{"compound": "CoSe2Ti3Zr3", "space_group": "P-62m", "method": "DFT (r2SCAN)", "unit-cell edge length a [Å]": 7.159, "c [Å]": 3.503, "calculated density [g cm⁻³]": 6.773, "average nearest-neighbour interatomic distance [Å]": 2.630}
{"compound": "CoMo", "space_group": "Pm-3m", "method": "PET-OMat-S (machine-learned potential)", "remark": "not the ground state", "mean atomic volume [Å³ per atom]": 13}
{"compound": "PPbTa", "space_group": "P4/nmm", "method": "WC", "heat of formation [eV/atom]": 0.3}
{"compound": "Cu2O3", "space_group": "Fdd2", "method": "PET-OMAD-S (machine-learned potential)", "bulk elastic modulus [GPa]": 104}
{"compound": "FrHPd", "space_group": "Cmcm", "method": "DFT (r2SCAN)", "unit-cell edge length a [Å]": 6.252, "lattice constant b [Å]": 9.610, "c [Å]": 5.520, "calculated density [g cm⁻³]": 6.619, "average nearest-neighbour interatomic distance [Å]": 2.216}
{"compound": "Y2RuZn2", "space_group": "I4/mmm", "system": "on the lattice of Sc2RuZn2", "method": "r²SCAN+D3(BJ)", "D(E) averaged from about 0.2 eV below to about 0.2 eV above E_F [states/eV per atom]": 0.348}
{"compound": "AuGaS2", "space_group": "I-42m", "method": "DFT (r2SCAN)", "calculated density [g cm⁻³]": 5.747, "average nearest-neighbour interatomic distance [Å]": 2.309, "unit-cell edge length a [Å]": 5.388, "c [Å]": 13.17, "mean interatomic distance between sulfur and its 3 nearest neighbouring atoms [Å]": 2.342}
{"compound": "CsCl-type AlNi", "system": "shear strain of +1.5% between the [110] and [001] directions", "method": "DFT (r2SCAN)", "remark": "without LO-TO splitting", "highest phonon wavenumber at q = 0 (without LO–TO splitting) [cm⁻¹]": 320}
{"compound": "BFe", "space_group": "Cmcm", "system": "shear strain of +4.5% between the [100] and [001] directions", "method": "DFT (PBEsol)", "lowest Γ-point phonon frequency excluding acoustic modes (imaginary reported as negative) [cm⁻¹]": 226.2}
{"compound": "MnNi4", "space_group": "Immm", "method": "DFT (r2SCAN)", "D(E) averaged from about 0.2 eV below to about 0.2 eV above E_F [states/eV per atom]": 0.731, "spin polarization near the Fermi level [%]": -57.34, "maximum local spin moment [Bohr magnetons]": 3.686, "expt.": "Ni0.8Mn0.2 (alloy): ordered moment 0.98 μB (for Mn, 96 K, in 20 kOe field, neutron diffuse scattering)"}
{"compound": "AlHg2", "space_group": "P2_1/m", "method": "HISS", "mean atomic volume [Å³ per atom]": 22}
{"compound": "Se2V", "space_group": "R3m", "method": "DFT-LDA", "remark": "doubtful", "mean atomic volume [Å³ per atom]": 18}
{"compound": "CdO6RuSr2", "space_group": "C2/m", "method": "DFT (r2SCAN)", "remark": "without LO-TO splitting", "highest phonon wavenumber at q = 0 (without LO–TO splitting) [cm⁻¹]": 729}
{"compound": "ordered Si0.5Ge0.1Sn0.4", "space_group": "R3m", "system": "P = 4 GPa", "method": "DFT (PBEsol)", "mean atomic volume [Å³ per atom]": 24}
{"compound": "CaGaRh", "space_group": "P4/nmm", "method": "DFT (r2SCAN)", "heat of formation [eV/atom]": -0.8}
{"compound": "infinite-layer CaCuO2", "method": "DFT-LDA", "remark": "without LO-TO splitting", "highest phonon wavenumber at q = 0 (without LO–TO splitting) [cm⁻¹]": 630, "expt.": "CaCuO2 (infinite-layer, P4/mmm): highest zone-centre phonon 573 cm⁻¹ (film, 300 K, infrared reflectivity)"}
{"compound": "ordered Zr0.5Ti0.5Al3", "space_group": "P4/mmm", "method": "DFT (r2SCAN)", "basal-plane resistivity due to electron-phonon scattering at 300 K [μΩ·cm]": 11.11, "phonon-induced electrical resistivity in the c direction at 300 K [μΩ·cm]": 11.59, "λ_ep": 0.367, "electron mean free path λ (300 K) [nm]": 9.386}
{"compound": "AuPdZn", "space_group": "Cm", "method": "PET-OMat-S (machine-learned potential)", "heat of formation [eV/atom]": -0.4}
{"compound": "AlPSe3", "space_group": "C2/m", "method": "rVV10", "bulk elastic modulus [GPa]": 24}
{"compound": "Cd3HgS2Te2", "space_group": "R3m", "method": "Stillinger-Weber (force field)", "c44 [GPa]": 22.50, "Hill-averaged Poisson ratio": 0.293, "polycrystalline longitudinal sound velocity [km s⁻¹]": 3.598, "aggregate shear-wave velocity V_S [km s⁻¹]": 1.947, "Debye temperature Θ_D from the average sound velocity [K]": 210.4}
{"compound": "Zr2CAs", "space_group": "R3m", "method": "DFT (PBEsol)", "bulk elastic modulus [GPa]": 169}
{"compound": "Ba2CoCu2O2S2", "space_group": "I4/mmm", "method": "PBEsol+SOC", "net magnetization [Bohr magnetons per atom]": 0.2}
{"compound": "AgTlSe", "space_group": "Pnma", "method": "DFT (PBEsol)", "mean atomic volume [Å³ per atom]": 23, "expt.": "volume 25.11 Å³/atom (diffraction)"}
{"compound": "S8SnTi2Zr", "space_group": "P2/m", "system": "under biaxial strain of +0.75% in the (001) plane", "method": "GFN1-xTB (tight binding)", "remark": "doubtful: it relaxed to a cell whose proportions differ from the given one's by over 8%", "theoretical E_g [eV]": 0.0}
{"compound": "Ga2O3", "space_group": "R-3", "method": "hybrid DFT (HSE06)", "mean atomic volume [Å³ per atom]": 10, "expt.": "Ga2O3 (C2/m): volume 10.44 Å³/atom (273 K, diffraction)"}
{"compound": "BaCdO2", "space_group": "Pnma", "system": "with the lattice vectors of SrCdO2", "method": "SCAN+rVV10", "theoretical E_g [eV]": 1.6}
{"compound": "WPtAg", "space_group": "P4/nmm", "method": "r²SCAN+D3(BJ)-ATM+SOC", "D(E) averaged from about 0.2 eV below to about 0.2 eV above E_F [states/eV per atom]": 0.409}
{"compound": "AgBr3I3Sr", "space_group": "P1", "method": "DFT (r2SCAN)", "remark": "doubtful: it includes the strain energy of another functional's geometry", "excess enthalpy over a mechanical mixture of P-1 SrAgBr6 and P-1 SrAgI6 [meV/atom]": -11.83}
{"compound": "CaINSr", "space_group": "P6_3mc", "method": "DFT (PBEsol)", "mean atomic volume [Å³ per atom]": 24}
{"compound": "Co2FeGa", "space_group": "Fm-3m", "system": "under biaxial strain of +2.4% in the (001) plane", "method": "HSE03", "theoretical E_g [eV]": 0.0, "expt.": "unstrained Co2FeGa (Fm-3m): band gap 0 eV (metallic, no gap)"}
{"compound": "Al3InPSb3", "space_group": "R3m", "method": "DFT (PBEsol)", "c33 [GPa]": 107.7, "c44 [GPa]": 25.56, "Hill-averaged Poisson ratio": 0.277, "theoretical Vickers hardness (H_v, empirical model) [GPa]": 4.424, "polycrystalline longitudinal sound velocity [km s⁻¹]": 4.668, "aggregate shear-wave velocity V_S [km s⁻¹]": 2.591}
{"compound": "BeSeSnTe", "space_group": "P6_3mc", "method": "rVV10", "c13 [GPa]": 12.04, "c33 [GPa]": 30.68, "c44 [GPa]": 5.53, "Hill-averaged Poisson ratio": 0.288}